Simulation summary

Compound & Space group & System & Functional & Remark & Result & measured \\
\hline
ordered W$_{0.5}$Mo$_{0.5}$Se$_2$ & No. 187 & +2.4% biaxial strain in the (0001) plane & GFN1-xTB (tight binding) & - & E$_{strained}$ − E$_{unstrained}$ 11.82 meV per atom; mean in-plane stress (negative in compression) 3.925 GPa & - \\
Si3Ge2Sn & P3m1 & - & r2SCAN & - & formation enthalpy 0.09 eV/atom & - \\
ordered Sn$_{0.4}$Ge$_{0.2}$Si$_{0.4}$ & No. 160 & +2% biaxial strain in the (0001) plane, other dimensions held & PBEsol & - & D(E) averaged from about 0.2 eV below to about 0.2 eV above E$_F$ 0.045 states/eV per atom; E$_{strained}$ − E$_{unstrained}$ 9.257 meV per atom; mean in-plane stress (negative in compression) 2.803 GPa & - \\
Ga3As2Sb & P3m1 & +6.75% shear strain between [11-20] and [1-100] & PBEsol & - & mean distance to the closest neighbouring atom 2.472 Å; min. Ga–1NN distance 2.441 Å; distance from gallium to the furthest atom in its first coordination sphere 2.644 Å & - \\
TiBO3 & R-3c & on the lattice of LuBO3 & PBEsol & - & D(E) averaged from about 0.2 eV below to about 0.2 eV above E$_F$ 0.824 states/eV per atom; spin polarisation in the vicinity of the Fermi level 100 %; largest local spin magnetic moment μ$_{spin}$ 0.841 μ_B & - \\
Ga$_8$Te$_2$Se$_5$S & - & sheet & PBEsol & - & calculated E$_{gap}$ 1.74 eV & - \\
GeSi$_2$ & No. 119 & +1% biaxial strain in the (001) plane & GW (G0W0@PBE) & - & calculated minimum direct band gap 0.893 eV & - \\
MgTl2As2 & R-3m & - & PBE & - & D(E) averaged from about 0.2 eV below to about 0.2 eV above E$_F$ 0.336 states/eV per atom; G$_{VRH}$ 10.17 GPa; E$_{Hill}$ 27.65 GPa; elastic stiffness coefficient c$_{11}$ 52.59 GPa; elastic stiffness coefficient c$_{12}$ 21.76 GPa; elastic stiffness coefficient c$_{13}$ 21.13 GPa & - \\
NiIrGe$_2$ & No. 31 & +1% biaxial strain in the (001) plane & PBEsol & - & lattice constant a 3.618 Å; b 5.385 Å; unit-cell parameter c 5.967 Å; mass density 11.32 g/cc; mean distance to the closest neighbouring atom 2.408 Å; min. Ge–1NN distance 2.406 Å & - \\
Al2AsSb & P-4m2 & - & PBEsol & doubtful & static dielectric constant ε$_0$ 13.0 & - \\
MgO & Fm-3m & - & PBEsol & - & direction-averaged optical dielectric constant 3.164; zero-frequency electronic refractive index (directional average) 1.779; signed birefringence (n$_ε$ − n$_ω$) 0.000 & electronic permittivity 2.964 (cubic), refractive index 1.74 (mean index) \\
Mn$_2$Ti & No. 194 & +2% biaxial strain in the (0001) plane, other dimensions held & PBEsol & - & calculated E$_{gap}$ 0.00 eV & - \\
AlGa$_2$N$_3$ & No. 44 & - & PBEsol & - & conduction-band effective mass 0.21 mₑ & - \\
B2 nickel monoaluminide & No. 221 & - & rSCAN & - & D(E) averaged from about 0.2 eV below to about 0.2 eV above E$_F$ 0.401 states/eV per atom; Fermi velocity averaged over the Fermi surface 7.558 10⁵ m/s; G$_{VRH}$ 79.11 GPa; E$_{Hill}$ 206.4 GPa; elastic stiffness coefficient c$_{11}$ 225.5 GPa; elastic stiffness coefficient c$_{12}$ 151.6 GPa & shear modulus 71.5 GPa (polycrystal, 295 K), Young's modulus 183.1 GPa (ultrasonic pulse-echo), C11 211.5 GPa (single crystal), C12 143.2 GPa (B2) \\
ordered PbGe$_{0.5}$Sn$_{0.5}$ & No. 25 & - & PBEsol & doubtful & unit-cell parameter c 13.35 Å & - \\
alpha-cristobalite silicon dioxide & No. 92 & - & PBE+D3 & - & formation enthalpy -2.77 eV/atom & formation enthalpy -909.5 kJ/mol (α-cristobalite, 298 K) \\
ordered Hf$_{0.5}$Zr$_{0.5}$O$_2$ & No. 115 & +1% biaxial strain in the (001) plane & mBJ+SOC & - & calculated minimum direct band gap 5.278 eV & - \\
Rb5Sr2As3 & I4/mmm & on the lattice of K5Sr2As3 & PBE & - & calculated minimum direct band gap 0.208 eV & - \\
Ag$_3$Zn & No. 65 & - & LDA & doubtful: the k-mesh, or the interpolation on it, may be too coarse & lattice constant a 5.529 Å; b 7.957 Å; unit-cell parameter c 2.798 Å & - \\
CsSnClI2 & Pmmm & - & PBE & - & lowest optical-branch frequency at the BZ center (negative for an imaginary mode) -79.26 cm-1 & - \\
TiPbCl$_6$ & No. 146 & - & LDA & - & calculated E$_{gap}$ 1.92 eV & - \\
Sn$_2$NiPd & No. 11 & - & r2SCAN & - & D(E) averaged from about 0.2 eV below to about 0.2 eV above E$_F$ 0.288 states/eV per atom & - \\
Ge$_2$SiN$_4$ & No. 11 & +1.6% biaxial strain in the (001) plane & PET-OMAD-S+D3(BJ) (machine-learned potential) & - & V/N 11.8 Å^3/atom & - \\
AlCo$_2$CuO$_4$ & No. 12 & - & PBEsol & - & formation enthalpy -1.10 eV/atom & - \\